DFT results

DFT (PBEsol) gives rhombohedral Mo3N2 [R-3m, rhombohedral] a cell volume per atom of 11 Å³ per atom.
r2SCAN meta-GGA gives tetragonal Ti4ZnGe7 [I-4m2, tetragonal] a cell volume per atom of 16 Å³ per atom.
r²SCAN+rVV10 predicts that L10 PdZn [P4/mmm, tetragonal] has a cell volume per atom of 14 Å³ per atom. In experiments on it, the volume is 14.06 Å³/atom (diffraction).
r2SCAN meta-GGA predicts that trigonal Sr2CaO3 [P-3m1, trigonal] (no spin) has a cell volume per atom of 16 Å³ per atom.
r²SCAN+rVV10 gives orthorhombic Rb2Ag2ZrSe4 [C222, orthorhombic] a cell volume per atom of 29 Å³ per atom.
r2SCAN meta-GGA gives tetragonal Lu16TaV15O64 [I-4m2, tetragonal] a cell volume per atom of 13 Å³ per atom.
r²SCAN+rVV10 predicts that tetragonal NaTaO3 has a cell volume per atom of 12 Å³ per atom. Measurements on NaTaO3 (Pnma) find a volume of 11.74 Å³/atom (diffraction).
r²SCAN+U+rVV10 gives tetragonal Ag2MgO4 [I4_1/amd, tetragonal] a cell volume per atom of 13 Å³ per atom.
r²SCAN0 gives tetragonal Ba16Zr7MoO32 [P4/mmm, tetragonal] a cell volume per atom of 17 Å³ per atom.
r²SCAN+U gives zircon GdVO4 a cell volume per atom of 14 Å³ per atom. In experiments on GdVO4 (I41/amd), the volume is 13.63 Å³/atom (diffraction).
r²SCAN+rVV10 gives CaCu2Si2 [I4/mmm] a cell volume per atom of 16 Å³ per atom. When CaCu2Si2 (I4/mmm) is measured, the volume is 16.32 Å³/atom (diffraction).
r2SCAN meta-GGA predicts that Bi23TcTe24Se24 [Cm] has a cell volume per atom of 34 Å³ per atom.
r²SCAN+rVV10 predicts that hexagonal Hf10In3Sb3 [P-62m, hexagonal] has a cell volume per atom of 22 Å³ per atom.
r2SCAN meta-GGA predicts that BaPtIn6 [P4/mmm] has a cell volume per atom of 26 Å³ per atom.
B3LYP gives monoclinic Cd11Pt(CN2)12 [C2/m, monoclinic] (no spin) a cell volume per atom of 14 Å³ per atom.
r2SCAN meta-GGA gives tetragonal Sr5Sn2Bi [I4/mcm, tetragonal] a cell volume per atom of 38 Å³ per atom.
r²SCAN+D4 predicts that orthorhombic ZrTe5 [Cmcm, orthorhombic] has a cell volume per atom of 34 Å³ per atom.
r2SCAN meta-GGA gives Mg2Nb2O7 [C2/m] a cell volume per atom of 13 Å³ per atom.
r²SCAN+U gives perovskite YbCrO3 a cell volume per atom of 11 Å³ per atom.
r²SCAN+rVV10 gives RbNa8Hg4 [I4/mmm] a cell volume per atom of 30 Å³ per atom.
r2SCAN meta-GGA predicts that PbIn2S4 [Pnma] has a cell volume per atom of 23 Å³ per atom. Measurements on it find a volume of 22.13 Å³/atom (diffraction).
r2SCAN meta-GGA predicts that U2Re [C2/m] has a cell volume per atom of 19 Å³ per atom.
DFT-LDA predicts that hexagonal ZrO has a cell volume per atom of 12 Å³ per atom. Experimentally, ZrO (Fm-3m) has a volume of 12.33 Å³/atom (diffraction).
HSE06 hybrid DFT gives cubic Ba6ZrO8 [Fm-3m, cubic] a cell volume per atom of 21 Å³ per atom.